DFT results

| Crystal | Symmetry | System | Method | Remark | Calculated band gap [eV] | experiment |
|---|---|---|---|---|---|---|
| Ta2V2TeSe7 | - | sheet | RPBE | - | 0.00 | - |
| beta-Ga2O3 | C2/m | - | PBE | - | 2.19 | band gap 4.8 eV |
| monoclinic GeSiN₂O | P2₁ | (001) facet, 9.6 Å thick | WC | - | 2.72 | - |
| monoclinic HfZrSe₄ | C2/m | 2D form, layer count 2 | optB88-vdW | - | 0.33 | - |
| wurtzite cadmium sulfide | P6₃mc | (10-10) facet, 3.6 Å thick | HSE06@PBE | - | 2.92 | bulk CdS (P63mc): band gap 2.42 eV |
| Hf3Se5S | - | sheet | LDA | - | 0.79 | - |
| orthorhombic MgZnF₄ | Cmmm | (100) facet, 9.7 Å thick | HSE06@PBE | - | 6.88 | - |
| tetragonal YInN₂ | P4/mmm | - | PBE | - | 0.00 | - |
| marcasite iron ditelluride | - | - | PBEsol | doubtful: the gap is so narrow that the bands may be crossed or inverted | 0.05 | band gap 0.35 eV (electrical transport) |
| FeTeS | Pmn21 | - | HSE06 | - | 1.20 | - |
| AgCu₂Sn | - | (100) surface slab, thickness t ≈ 9 Å (ordered-cell indices), Ta substitution at the outermost Sn sites | PBE | - | 0.00 | - |
| In2SeS | P63mc | sheet, 3 layers | PBE+D3(BJ) | - | 0.94 | - |